Crystal  Symmetry  Case  Method  Volume [Å³ per atom]  experiment
Ca2PI  R-3m  -  PBE+D3  29.1  volume = 29.75 Å³/atom (diffraction)
Y3Sc2InN6  P3m1  +1% biaxial strain in the (0001) plane  PBE  13.6  -
CaF2-type CoSi2  -  uniaxially strained by +1% along [111]  GFN1-xTB (tight binding)  13.7  unstrained CoSi2 (Fm-3m): volume = 12.87 Å³/atom (diffraction)
NbTaCu2O6  R3, #146  under 6 GPa  PBE  11.0  -
V4BAsP  P-62m, #189  -  PBE  12.7  -
Li5PS4Cl2  Amm2, #38  uniaxially strained by +1.5% along [010]  LDA  17.4  -
wurtzite CuCl  P63mc, #186  uniaxially strained by +2% along [1-100]  PBE  20.2  unstrained CuCl (P63mc): volume = 21.25 Å³/atom (diffraction)
InScO3  R32, #155  -  PBEsol  12.1  -
Zn3HgSe4  Pm  -  PBEsol  23.8  -
ScCuO2  P4/mmm, #123  -  PBE+D3(BJ)  10.4  ScCuO2 (P63/mmc): volume = 12.77 Å³/atom (100 K, diffraction)
ZrMoN2  P-6m2  +1% biaxial strain in the (0001) plane  PBE  11.5  -
LaPbAlTiO6  P42/mmc  -1% biaxial strain in the (001) plane  r2SCAN  11.4  -
Ba3SrSn4O12  Pmm2  +2.4% uniaxial strain along [100]  PBEsol  14.0  -
Au3Ca3SbPAs  P-6, #174  -  MACE-MPA-0 (machine-learned potential)  22.4  -
Cr3GeN  R-3m  -  MACE-MPA-0 (machine-learned potential)  10.9  Cr3GeN (P-421m): volume = 11.59 Å³/atom (diffraction)
CuCs2F4  I4/mmm, #139  -  PBE  20.0  -